Simulation summary

Formula; Symmetry; Functional; Remark; ΔH_f [eV atom⁻¹]; lab value
Nb5Si3; I4/mcm; DFT-PBE; -; -0.69; formation enthalpy -451.9 kJ/mol (tetragonal, 298 K)
zabuyelite (Li2CO3); C2/c; SCAN; -; -2.06; formation enthalpy -289.7 kcal/mol (298 K)
Co2B; I4/mcm; PET-OMat (a learned potential that was trained on PBE), at its own relaxed structure and not DFT's; -; -0.26; -
YRh2; Fd-3m; revPBE+D3; -; -0.72; formation enthalpy -196 kJ/mol, or -0.678 eV per atom (by direct-synthesis calorimetry)
SrIn2O4; Pnma; r2SCAN0; -; -2.24; -
SrFe2As2; I4/mmm; HSEsol; -; -0.69; -
Co2Si; Pnma; revTPSS; -; -0.54; formation enthalpy -115 kJ/mol (298 K)
YNiAl; P-62m; vdW-DF3-opt2; -; -0.64; -
CsSbS2; P21/c; r2SCAN-L; -; -0.86; -
kotoite (Mg3(BO3)2); -; DFT-PBE; -; -2.64; -
Zn3As2; P42/nmc; PET-OMATPES (a learned potential that was trained on r2SCAN), at its own relaxed structure and not DFT's; -; -0.23; formation enthalpy -136 kJ/mol, or -0.282 eV/atom
D8₈ Mn5Si3; -; DFT-r2SCAN; -; -0.37; formation enthalpy -200.9 kJ/mol, or -0.2603 eV/atom (298 K)
Cs2HgSn3S8; P212121; DFT-r2SCAN; -; -0.75; -
D023 ZrAl3; I4/mmm; DFT-PBE; -; -0.49; formation enthalpy -196 kJ/mol (Knudsen effusion)
brucite Mg(OH)2; P-3m1; revPBE; -; -1.60; formation enthalpy -221.9 kcal/mol (298 K, precipitated)
demicheleite-(Br) (BiSBr); -; DFT-PBE; it relaxed far from the starting structure; -0.55; formation enthalpy -168 kJ/mol (give or take 0.02, at 298 K, from decomposition pressures)